DFT results

According to HSE06, the (110) surface of SrCaPBr in P4/mmm (12.3 Å film) has a computed direct gap Eg,dir of 1.181 eV.
At the HSE06@PBE level, half-Heusler NbRuSb in F-43m shows a computed direct gap Eg,dir of 2.415 eV.
Experiment gives bulk PbBr2 (Pnma) a band gap of 4.23 eV (from exciton spectrum). According to rVV10, an atomically thin sheet of PbBr2 (lead bromide) in R-3m (1L) has a computed direct gap Eg,dir of 3.031 eV.
According to LDA, an atomically thin sheet of Bi2Sb2SeTe5 in Pm (2 layers thick) has a computed direct gap Eg,dir of 0.444 eV.
At the WC level, a (110)-oriented film of AlAs (aluminum arsenide) (around 12 Å in thickness) shows a computed direct gap Eg,dir of 1.539 eV.
In the lab, GeSe (Pnma) shows a smallest direct gap of 1.52 eV (nanostructure, 4 layers, diffuse reflectance). According to HSE03, a sheet of alpha-GeSe in Pnma (3 layers) has a computed direct gap Eg,dir of 1.270 eV.
At the GLLB-SC level, SiGe in P3m1 shows a computed direct gap Eg,dir of 1.166 eV.
At the r2SCAN level, the In2AlSb2As (010) surface in Imm2 (19.9 Å slab) shows a computed direct gap Eg,dir of 0.765 eV.